Computed values

## CsY(SeO3)2 (Pa-3)
r2SCAN results
volume: 17.4 Å^3/atom
experiment: volume 17.10 Å³/atom (298 K, diffraction)

## Tl<sub>2</sub>Cu<sub>2</sub>Se<sub>3</sub> (No. 139)
r2SCAN results
calculated energy gap: 0.00 eV

## Na3Dy2(BO3)3 (C2)
r2SCAN results
static dielectric constant κ: 10.5

## LiCo<sub>2</sub>O<sub>4</sub> (No. 10)
r2SCAN results
volume: 9.2 Å^3/atom

## Li<sub>5</sub>Tl<sub>2</sub>In<sub>7</sub>O<sub>2</sub> (No. 156)
the learned potential PET-MAD, at its own relaxed structure and not DFT's results
equilibrium volume predicted by a machine-learned interatomic potential: 19.25 Å^3/atom
ML-potential energy of formation for structures optimised with the same potential: -0.720 eV/atom
energy relative to competing phases from a machine-learning potential at its own optimized geometries: 84 meV atom⁻¹

## Na3SeF (Pm-3m)
r2SCAN results
E<sub>f</sub>: -1.92 eV/atom

## ScRh<sub>3</sub> (No. 221)
PBEsol with the coupling to phonons results
linear specific heat coefficient: 12.60 mJ/(mol K²)

## Ra<sub>2</sub>Au<sub>3</sub>Ge<sub>5</sub> (No. 72)
r2SCAN results
net spin moment: 0.00 μ_B/atom

## Cs2TiS3 (Cmcm)
HSE06 results
calculated energy gap: 2.23 eV

## La<sub>2</sub>Ti<sub>3</sub>O<sub>9</sub> (No. 165)
HSE06 results
calculated energy gap: 3.65 eV

## WS<sub>4</sub> (No. 5)
r2SCAN+D4 results
E<sub>f</sub>: -0.51 eV/atom

## TlBaScBr<sub>6</sub> (No. 7)
r2SCAN+rVV10 results
energy relative to competing phases: -5 meV atom⁻¹

## CsHgAs (No. 63)
r2SCAN+rVV10 results
volume: 37.8 Å^3/atom

## Y<sub>2</sub>Zr<sub>3</sub>O<sub>9</sub> (No. 1)
r2SCAN results
static dielectric constant κ: 25.5

## SrCaIBr<sub>3</sub> (No. 7)
r2SCAN+rVV10 results
maximum electromechanical coupling coefficient k_t²: 3.8 %
maximum longitudinal piezoelectric coefficient d<sub>33</sub>: 13.8 pC/N
piezoelectric coefficient e<sub>33</sub> along the direction of its maximum: 0.36 C/m²
highest e<sub>31</sub>,f of a substrate-clamped film: 0.34 C/m²
piezoelectric voltage coefficient g<sub>33</sub> along the direction of its maximum: 161.2 mV m/N
maximum energy harvesting figure of merit e<sub>31</sub>,f²/ε: 1.3 GPa

## PbCdCl<sub>4</sub> (No. 88)
r2SCAN+rVV10 results
remark: without LO-TO splitting
highest-frequency Γ mode without LO–TO splitting: 267 cm⁻¹

## Li<sub>3</sub>Ca<sub>4</sub>RhN<sub>4</sub> (No. 65)
r2SCAN results
electrical resistivity of a square nanowire 8 nm wide at 300 K (r2SCAN): 5.4 μΩ-cm

## Zr<sub>4</sub>PdZn (No. 65), wavelength: 633, thickness: 10
PBE, from the optical spectrum results
Drude plasma frequency: 3.11 eV

## 3R-copper scandium oxide, temperature: 300
Boltzmann equation in r2SCAN results
lattice thermal conductivity (κ<sub>xx</sub> + κ<sub>yy</sub> + κ<sub>zz</sub>)/3 at 300 K in r2SCAN: 22.2 W/m-K
minimum principal component of κ<sub>ph</sub>(300 K) from the BTE at the r²SCAN level: 19.00 W/m-K
κ<sub>L</sub>,max/κ<sub>L</sub>,min at 300 K (r2SCAN, BTE): 1.51
mean phonon Γ/ω at 300 K (r2SCAN BTE): 1.6 %
off-diagonal share of the lattice thermal conductivity at 300 K from r2SCAN Boltzmann transport: 1 %

## GaTi<sub>4</sub>N<sub>3</sub> (No. 194)
r2SCAN, from the Fermi surface results
direction-averaged plasma frequency: 1.76 eV

## Y<sub>2</sub>NiPo<sub>6</sub> (No. 38)
r2SCAN+rVV10, for the best-conducting or the mean polarisation results
ħω_p of the lowest plasmon (most conductive polarisation or polarisation average): 14.44 eV

## La7Ge2As5 (Cmmm)
r2SCAN+rVV10 results
volume: 28.9 Å^3/atom

## Cu<sub>2</sub>TeS<sub>3</sub> (No. 9)
r2SCAN+rVV10 results
mass density: 4.92 g cm⁻³
energy relative to competing phases: 60 meV atom⁻¹
crystal binding energy relative to isolated atoms: 3.48 eV/atom

## Sn<sub>2</sub>OS (No. 129)
r2SCAN results
electron DOS mass: 0.39 m_0
smallest principal value of the conduction-band effective mass tensor: 0.27 m_0
m*<sub>e</sub> along the heaviest axis: 0.48 m_0
energy separation to the next conduction band at the CBM: 1.20 eV
m*<sub>DOS</sub>,h: 1.20 m_0
hole effective mass in the lightest direction: 0.79 m_0

## LiScCl4 (P2/m)
r2SCAN+rVV10 results
E<sub>f</sub>: -2.37 eV/atom

## KScTe<sub>2</sub> (No. 166)
HSE06 results
calculated energy gap: 1.60 eV

## Sr<sub>2</sub>MgH<sub>6</sub> (No. 164)
r2SCAN results
E<sub>f</sub>: -0.54 eV/atom

## TaNbTe<sub>2</sub>I<sub>2</sub> (No. 8), gap: G0W0, wavelength: 1064, thickness: 500
an independent-particle absorption spectrum (r2SCAN+rVV10, shifted to G0W0's gap) results
calculated absorption onset relative to the band gap: 0.03 eV

## Y<sub>2</sub>SiI (No. 194)
r2SCAN results
ρ<sub>el</sub>-ph (T = 300 K, lowest-resistivity direction): 25.42 μΩ-cm
resistivity anisotropy ρ<sub>max</sub>/ρ<sub>min</sub>: 16.29
Ziman resistivity ρ<sub>e</sub>-ph at T = 77 K (r²SCAN): 6.34 μΩ-cm
temperature coefficient of resistivity (TCR) due to electron-phonon scattering at 300 K, calculated with r2SCAN: 0.36 % per K
electron transport lifetime τ<sub>tr</sub> at 300 K (Drude model, r2SCAN): 13.5 fs
plasma energy ħω_p (r2SCAN): 3.13 eV

## CsRbLi<sub>6</sub>S<sub>4</sub> (No. 8)
r2SCAN+rVV10 results
volume: 20.9 Å^3/atom

## Ti<sub>3</sub>B<sub>2</sub>C<sub>2</sub> (No. 166)
r2SCAN results
transport spin polarisation P<sub>t</sub> (negative for minority spin): 0.0 %

## Pd<sub>3</sub>H<sub>4</sub> (No. 166)
r2SCAN+rVV10 results
transport spin polarisation P<sub>t</sub> (negative for minority spin): 0.0 %
rms Fermi velocity: 8.96 10⁵ m/s
lowest plasma frequency ω<sub>p</sub> along any direction: 6.63 eV
ρλ product: 10.1 10⁻¹⁶ Ω m²
(ρλ)_min (best transport axis): 9.8 10⁻¹⁶ Ω m²
ρ × λ (worst-case axis): 10.8 10⁻¹⁶ Ω m²